First-principles data

With r2SCAN+rVV10, we obtain for 6H-CdI2 in P-3m1, trigonal (-1.5% biaxial strain in the (0001) plane) a computed band gap of 2.47 eV. Measurements on unstrained CdI2 (P63mc) find a band gap of 3.47 eV (an indirect gap, at an unstated temperature, from the absorption edge). Calculations on K2TeBr3I3 in R3m, rhombohedral with rSCAN yield a computed band gap of 1.68 eV.